We ran DFT (PBEsol) on the (110) face of c-BN (15.3 Å slab) and found that its ionization potential is 6.73 eV.
We ran DFT (PBEsol) on Ge2SeS3 (space group C2) and found that its computed E<sub>gap</sub> is 1.97 eV.
When NiTi martensite is calculated with EAM (force field) (remark: doubtful: it relaxed to a cell whose proportions differ from the given one's by over 8%), the volume is 14.2 A^3/atom. When it is measured, the volume is 13.68 Å³/atom (diffraction).
When the (11-20) surface of KTlBr2 (space group P-3m1) (9.0 Å film) is calculated with DFT (PBEsol), the mean distance to the closest neighbouring atom is 3.134 Å, the slab thickness d between the centres of the outermost atoms is 6.634 Å and the closest atom–atom distance is 3.088 Å.
When vanadium on the molybdenum site (site 2 of 2) in WMo<sub>2</sub>S<sub>6</sub> (tungsten molybdenum sulfide) (space group Cm, no. 8) (1/6 substitution) is calculated with PBE+D3(BJ), the substitution energy is -0.01 eV.
When the (11-20) face of AlB2-type CaGa<sub>2</sub> (10.8 Å slab) is calculated with DFT (PBE), the γ<sub>surf</sub> is 0.97 J/m2.
We ran DFT (r2SCAN) on CdB<sub>4</sub>Sn (space group Pmmm, no. 47) and found that its average DOS within approximately ±0.4 eV of the Fermi level is 0.246 states/eV per atom.
When an Al<sub>Zn</sub> center (next to 4 S) in CdZn<sub>3</sub>S<sub>3</sub>Se (space group P3m1, no. 156) (+3% biaxial strain in the (0001) plane (indexed on the ordered cell), 1 in 12) is calculated with SevenNet-0 (machine-learned potential), the substitution energy is -0.56 eV.
We ran DFT (r2SCAN) on the (110) face of H<sub>4</sub>NBr (space group P-43m, no. 215) (5.6 Å slab) and found that its ionization potential is 5.97 eV.
We ran DFT (LDA) on an isolated sheet of CdI2-type GeI<sub>2</sub> (thickness of 2 layers) (remark: doubtful) and found that its harmonic mean of the directional hole effective masses is 1.289 mₑ.
When a Va<sub>Ti</sub><sup>0</sup> center in Ti<sub>3</sub>Se<sub>4</sub> (titanium selenide) (space group P6<sub>3</sub>/m, no. 176) (supercell of 28 atoms) is calculated with DFT (PBEsol), the average DOS within approximately ±0.4 eV of the Fermi level is 0.616 states/eV per atom.
We ran DFT (PBE) on the (10-10) face of CaMgS<sub>2</sub> (calcium magnesium sulfide) (space group R-3m, no. 166) (5.6 Å slab) and found that its conduction band minimum below the vacuum level is 2.55 eV.